Calculated properties

At the r²SCAN+D3(BJ) level, Ta2MoVS8 [Pmm2] shows a lowest Γ-point phonon frequency excluding acoustic modes (imaginary reported as negative) of 24.89 1/cm.
At the PBEsol+D3(BJ) level, BeBr₂Cl₂Cu₂ [Fmm2] shows a conduction-band effective mass of 0.28 mₑ.
According to HSE12, Ge₇Si [P4̄m2] has a mean atomic volume of 22.4 Å³/atom.
At the LDA level, Sb₂SnTe₄ [R3̄m] (-1.5% [11̄00] uniaxial strain) shows a mean atomic volume of 30.7 Å³/atom. Measurements on unstrained Sb2SnTe4 (R-3m) find a volume of 31.94 Å³/atom (diffraction).
According to DD-RSH-CAM, wurtzite-derived magnesium germanium nitride has a calculated bandgap of 4.89 eV. Measurements on MgGeN2 (Pna21) find a band gap of 4.28 eV (film, optical transmittance).
At the PBEsol level, Ge₂S₃SeSn₂ [Cm] (-1% isotropic strain within the (001) plane) shows a lattice strain Δd/d0 of the (001) planes of 0.688 %.
According to r²SCAN+D3(BJ)-ATM, Ag2HgSiS3Se [Cm] has a conduction-band effective mass of 0.19 mₑ.
At the r2SCAN level, Pt₅W [P6̄2m] (uniaxially strained by +3% along [11̄00], zero transverse strain) shows a density of states N(E) averaged over approximately EF ± 0.2 eV of 1.050 states/eV per atom, an elastic strain energy of 16.29 meV atom⁻¹ and a σ_uniaxial (tensile > 0) of 10.72 GPa.
At the r2SCAN level, TaRhCoZn [I-4m2] (at 20 GPa) (remark: without LO-TO splitting) shows a top zone-centre optical mode of 267 1/cm.
At the r²SCAN+D3(BJ) level, Ta2CSe2 [C2/m] shows a mean atomic volume of 17.3 Å³/atom.
At the r2SCAN level, CoPd₅ [P6̄2m] (remark: doubtful: the run may have ended in a false, metastable or unconverged electronic or spin state) shows a density of states N(E) averaged over approximately EF ± 0.2 eV of 1.052 states/eV per atom and a spin polarisation near the Fermi level of -71.45 %.
At the PET-OMat-S (machine-learned potential) level, MgNi3S4 [P-43m] (+3% shear strain between [001] and [110]) (remark: without LO-TO splitting) shows a top zone-centre optical mode of 447 1/cm.